Calculated properties

r2SCAN run on Y4Ni3Ge (space group Pm) finished: bulk modulus = 81 GPa
r2SCAN+U run on Ba2ErV3O11 (space group P2_1/c) finished: bulk modulus = 75 GPa
r2SCAN+rVV10 run on Tm13In2 (space group P-1) finished: bulk modulus = 49 GPa
r2SCAN run on Sc4GeTe3 (space group C2/m) finished: bulk modulus = 67 GPa
r2SCAN run on YPd7Cu5 (space group Imm2) finished: bulk modulus = 160 GPa
r2SCAN run on Ti3Zn3N (space group Fd-3m) finished: bulk modulus = 151 GPa
r2SCAN run on wurtzite lanthanum mononitride finished: bulk modulus = 89 GPa; vs measured: LaN (Fm-3m): bulk modulus = 135.5 GPa (powder, high-pressure XRD)
r2SCAN+U run on CuHgMn2O6 (space group C2/m) finished: bulk modulus = 81 GPa
r2SCAN+U run on alpha-cobalt(II) metavanadate (space group C2/m) finished: bulk modulus = 60 GPa
r2SCAN run on Cu3Au13 (space group Amm2) finished: bulk modulus = 153 GPa
r2SCAN+rVV10 run on 2H-tungsten(IV) selenide finished: bulk modulus = 52 GPa; vs measured: bulk modulus = 72 GPa
r2SCAN run on Sr2Bi3Nb3O14 (space group P-1) finished: bulk modulus = 62 GPa
r2SCAN run on Ba2MnO4 (space group I4/mmm) finished: bulk modulus = 109 GPa
r2SCAN run on tristrontium diarsenate (space group R-3m) finished: bulk modulus = 92 GPa
r2SCAN run on SrAlSi (space group P-6m2) finished: bulk modulus = 56 GPa
r2SCAN run on Mg2CdZnSe4 (space group I-42m) finished: bulk modulus = 53 GPa
r2SCAN+rVV10 run on Ba3BiN (space group P63/mmc) finished: bulk modulus = 29 GPa
r2SCAN run on KLiTiF6 (space group P2_1/c) finished: bulk modulus = 17 GPa
r2SCAN+U run on Rb4V2O7 (space group C2/m) finished: bulk modulus = 34 GPa
r2SCAN run on Cs2PbO3 (space group Cmcm) finished: bulk modulus = 42 GPa
r2SCAN run on CaMg8Cu4 (space group I4/mmm) finished: bulk modulus = 55 GPa
r2SCAN run on Ta2Nb2C3 (space group R-3m) finished: bulk modulus = 281 GPa
r2SCAN run on Co2Al (space group P4/mmm) finished: bulk modulus = 183 GPa
r2SCAN run on WCoSi (space group Pnma) finished: bulk modulus = 274 GPa